DFT (r2SCAN) run on CoMoC₂O₄N₂H₈ (P2₁/c, No. 14) finished: bulk modulus K = 15 GPa
DFT (r2SCAN) run on Rb₂CdSnTe₄ (I4̄2m, No. 121) finished: ρ_calc = 5.07 g/cm^3, E_hull (compound itself excluded from the hull) = -26 meV/atom, cohesive energy Ec = 2.67 eV/atom
DFT (r2SCAN) run on CoAl₃₁ (Pm3̄m, No. 221), dilute Co impurity finished: dopant heat of solution ΔH_sol = -0.45 eV, dopant solution enthalpy ΔH_sol at the solid solubility limit = 1.10 eV, dopant relaxation volume = -10.7 Å3, solute-vacancy binding energy = -0.03 eV
DFT (r2SCAN) run on Pd₃B (Pnma, No. 62), (001)-oriented surface (remark: on (001), O next to B, H to Pd) finished: dissociation barrier of adsorbed H₂O (r2SCAN) = 0.72 eV, energy barrier for dissociating gaseous H₂O on the surface (r²SCAN) = 0.22 eV, DFT-r2SCAN energy of side-by-side H₂O dissociation products = -1.49 eV, energy of the H₂O dissociation transition state with the r2SCAN functional = 0.219 eV
r²SCAN+rVV10 run on LiCdAsO₄ (Pnma, No. 62) finished: ρ_calc = 4.99 g/cm^3, E_hull (compound itself excluded from the hull) = -3 meV/atom, cohesive energy Ec = 4.20 eV/atom
r²SCAN+rVV10 run on InGeSe3 (R-3) finished: elastic shear modulus = 18 GPa, E = 46 GPa
DFT (r2SCAN) run on Sc2PdAg (P4/mmm), (110) surface finished: surface energy γ = 1.2 J/m2
DFT (r2SCAN) run on A15 Mo₃Ga finished: ρ_calc = 9.85 g/cm^3, E_hull (compound itself excluded from the hull) = -120 meV/atom, cohesive energy Ec = 5.11 eV/atom, N(EF) = 0.45 per eV per atom
r²SCAN+rVV10 run on TaNb (Cmmm) finished: elastic shear modulus = 50 GPa, E = 138 GPa
DFT (r2SCAN) run on Sr₂AgO₂Cl (R3̄m, No. 166) finished: elastic shear modulus = 19 GPa, E = 50 GPa
DFT (r2SCAN) run on ThPd (Pnma, No. 62) finished: volume per atom = 24 Å3/atom [experiment: volume = 24.25 Å³/atom (diffraction)]
G0W0 with spin-orbit coupling run on SrHf(BO₃)₂ (R3̄, No. 148) finished: computed Eg = 8.2 eV